Calculated properties

formula & symmetry & system & experimental value & functional & remark & result \\
\hline
IrPb & Cmcm & - & - & r2SCAN meta-GGA & - & volumetric mass density 15.71 g/cm³; nearest-neighbor distance averaged over all atoms 2.782 Å; unit-cell parameter a 4.147 Å; cell length b 7.189 Å; lattice constant c 5.663 Å; ⟨d⟩ from the Pb site to its 8 NNs 3.014 Å \\
ordered Ba₀.₅Ca₀.₅Y₂O₄ & F-43m, cubic & - & - & MACE-MPA-0 (machine-learned potential) & - & lowest zone-center optical phonon frequency (negative if imaginary) 97.67 cm⁻¹ \\
Cd3Al2S5Se & R3 & on the lattice of Zn3Al2S5Se & - & r2SCANh & - & computed direct gap E$_{g}$,dir 3.213 eV \\
Cu$_{3}$TeSe$_{3}$Br & R3m & - & - & HSE06 hybrid DFT & - & computed direct gap E$_{g}$,dir 1.599 eV \\
TiZrCN & R3m & -2.4% uniaxial strain along [1-100] & - & r2SCAN meta-GGA & - & computed band gap 0.00 eV \\
ordered TlGaSe₀.₂₅S₀.₂₅Te₁.₅ & Pm, monoclinic & - & - & r2SCAN meta-GGA & doubtful: it includes the strain energy of another functional's geometry & E$_{form}$ -0.29 eV/atom \\
Pd$_{3}$S & Cmcm & (010) in-plane biaxial strain of -2% & - & DFT (PBEsol) & - & cell volume per atom 14.9 Å^3/atom \\
Ga$_{2}$CaSr$_{2}$As$_{4}$ & C2/m & under biaxial strain of -3.6% in the (001) plane, other dimensions fixed & - & DFT (PBEsol) & - & N(E) within ~0.2 eV of E$_{F}$ 0.082 states/eV per atom; strain energy 25.15 meV atom⁻¹; average in-plane stress (tensile positive) -4.825 GPa \\
MnIr3Al2 & P-3m1 & at 10 GPa & - & r2SCAN meta-GGA & - & N(E) within ~0.2 eV of E$_{F}$ 0.325 states/eV per atom; spin polarization ratio near the Fermi energy 66.82 %; largest atomic spin magnetic moment 3.604 μB \\
CrMn$_{2}$GeS$_{6}$ & R3 & uniaxially strained by +4.5% along [0001], zero transverse strain & - & PBEsol+DMFT & - & maximum dynamically screened moment of a d shell in the paramagnetic state 2.919 μB; largest instantaneous d-electron local moment 3.239 μB \\
PtFe$_{7}$ & I4/mmm & - & - & r2SCAN meta-GGA & - & bulk modulus B$_{0}$ 195 GPa \\
Ni12In2AlGa & I4/mmm & -2.4% biaxial strain in the (001) plane & - & PBEsol+DMFT & - & maximum dynamically screened moment of a d shell in the paramagnetic state 0.177 μB; largest instantaneous d-electron local moment 1.004 μB; effective mass enhancement 1.727 \\
Nb2MoWS6Se2 & P1 & -2% biaxial strain in the (001) plane & - & r2SCAN+D3(BJ) & - & largest Nb–ligand distance in the first coordination shell 2.600 Å; strain perpendicular to the (001) plane 0.606 % \\
wurtzite GeC & P63mc & -0.75% biaxial strain in the (0001) plane & - & GW (G0W0 from PBE) & - & computed direct gap E$_{g}$,dir 4.168 eV \\
MnCo2Pt5Ni2 & P2/m & - & - & HSE06 hybrid DFT & doubtful: the cell isn't fully relaxed & net spin moment 1.32 μB/atom \\
chromium diantimonide (CrSb$_{2}$) & Pnn2 & -1% strain applied along the [100] axis & unstrained CrSb2 (Pnnm): volume = 22.59 Å³/atom (diffraction) & PET-OMat-S (machine-learned potential) & - & cell volume per atom 23.7 Å^3/atom \\
InMnF$_{6}$ & R$\bar{3}$m & - & - & DFT (PBEsol) & doubtful: the cell is unstable against strain in DFT & single-crystal elastic constant C11 -16.69 GPa; single-crystal elastic constant C12 100.3 GPa; single-crystal elastic constant C13 59.38 GPa; single-crystal elastic constant C33 167.3 GPa; single-crystal elastic constant C44 3.37 GPa \\
InPd$_{6}$Cr & P4/mmm & - & - & DFT (PBEsol) & - & N(E) within ~0.4 eV of E$_{F}$ 0.911 states/eV per atom; largest atomic spin magnetic moment 2.765 μB \\
Sn3Si2GeN8 & Cm & at 10 GPa & - & evGW0@r2SCAN & - & computed direct gap E$_{g}$,dir 2.618 eV \\
BiAu$_{2}$In & P$\bar{1}$ & - & - & DFT (PBEsol) & - & cell volume per atom 23.4 Å^3/atom \\
In$_{3}$BP$_{4}$ & Amm2 & - & - & LAK & doubtful: it includes the strain energy of another functional's geometry & E$_{form}$ -0.14 eV/atom \\
Ni$_{4}$PtFeMn$_{4}$ & P4mm & (001) in-plane biaxial strain of +0.8% & - & r2SCAN meta-GGA & - & net spin moment 2.16 μB/atom \\
CrNbN & P4/nmm & +0.5% strain applied along the [110] axis & - & r2SCAN+rVV10 & - & N(E) within ~0.2 eV of E$_{F}$ 0.367 states/eV per atom \\
BiMnKCl$_{6}$ & P312 & FM state & - & BEEF-vdW & - & net spin moment 0.56 μB/atom \\
Al$_{3}$Cu$_{2}$Pt & P$\bar{3}$m1 & - & - & LAK & - & cell volume per atom 13.7 Å^3/atom \\
Zn6TeS5 & P31m & - & - & DFT-LDA & - & directionally averaged hole effective mass (harmonic mean) 0.396 mₑ; G$_{H}$ 30.75 GPa; Young's modulus (Voigt–Reuss–Hill average) 81.45 GPa; single-crystal elastic constant C11 120.7 GPa; single-crystal elastic constant C12 59.94 GPa \\
C3H6N6O5 & P21/c & at 6 GPa & - & rVV10 & - & lowest zone-center optical phonon frequency (negative if imaginary) -127.2 cm⁻¹ \\
Be$_{2}$Pb$_{3}$S$_{5}$ & R3m & - & - & rev-vdW-DF2 & - & E$_{form}$ -0.67 eV/atom \\
PtSnZrSe$_{6}$ & P3m1 & - & - & DFT-LDA & - & N(E) within ~0.2 eV of E$_{F}$ 0.132 states/eV per atom \\
NaAlTiSe4 & I-4 & - & - & HSE06 hybrid DFT & - & cell volume per atom 29.3 Å^3/atom \\
AgTi & Pm$\bar{3}$m & keeping the TiCo lattice & - & DFT-LDA & - & computed band gap 0.00 eV \\
Nb4VC4 & I4/m & - & - & r2SCAN-L & doubtful: it includes the strain energy of another functional's geometry & E$_{form}$ -0.65 eV/atom \\